| Crystal | Symmetry | Case | measured | Method | Result |
|---|---|---|---|---|---|
| LaRuSi3 | I4mm | - | - | r2SCAN | density 5.95 g/cm³; energy above competing phases 3 meV/atom; cohesive energy 5.57 eV/atom; states at Fermi level 0.36 per eV per atom |
| CuInSe2 | P3m1 | no spin | CuInSe2 (I-42d): volume 24.24 Å³/atom (diffraction) | r2SCAN | volume 22.3 Å³ per atom |
| WSi2N4 | P63/mmc | - | - | DD-r²SCANH with spin-orbit coupling | excess of the least direct gap over the band gap by DD-r2SCANH 0.17 eV |
| KBrCl₄ | P1̄, triclinic | - | - | r2SCAN | density 2.30 g/cm³; energy above competing phases 29 meV/atom; cohesive energy 2.04 eV/atom |
| LiPt2Zn | P4/mmm | - | - | r2SCAN | formation energy -0.63 eV per atom |
| Rb₂KScF₆ | I4/m, tetragonal | - | - | r2SCAN | theoretical band gap 7.55 eV |
| Pt3Ge2 | Cmcm | - | Pt3Ge2 (Pnma): volume 15.83 Å³/atom (diffraction) | r2SCAN | volume 16.2 Å³ per atom |
| AcPdSi₃ | I4mm, tetragonal | - | - | r2SCAN | density 7.18 g/cm³; energy above competing phases -8 meV/atom; cohesive energy 5.00 eV/atom; states at Fermi level 0.23 per eV per atom |
| AcCuO₃ | Pm3̄m, cubic | - | - | r2SCAN | largest atomic moment 0.66 μB; magnetisation 0.00 T; size of the spin polarisation at Fermi level 0.0 %; lead of parallel spins over the best other order -42.6 meV per magnetic atom |
| B2 ThTe | - | - | - | phonons alone in PBEsol, at 300 K | mean free path of electrons at 300 K 31.3 nm |
| Li₄Bi₂O₅ | Cmcm, orthorhombic | - | - | r2SCAN | volume 12.8 Å³ per atom |
| PbPo(BO3)2 | R-3 | - | - | an optimally tuned hybrid with spin-orbit coupling | theoretical band gap 3.56 eV |
| layered LiFeO2 | R-3m | - | - | r²SCAN+U | net magnetic moment 0.00 μB per atom |
| CaCuSi | P6₃/mmc, hexagonal | - | - | r2SCAN | least plasma energy over polarisations 2.12 eV; share of sunlight that a flat surface absorbs 39 %; plasmonic quality −ε1/ε2 at 555 nm 0.68; reflectance at 555 nm 66 %; transmittance of daylight through a film 10 nm thick 41 %; contrast of the reflectance between polarisations at 555 nm 42 points |
| 1T-TiTe₂ | P3̄m1, trigonal | - | formation enthalpy -50.9 kcal/mol | r2SCAN | formation energy -0.83 eV per atom |
| Sc₃InO | Pm3̄m, cubic | - | - | PBEsol | formation energy -1.58 eV per atom |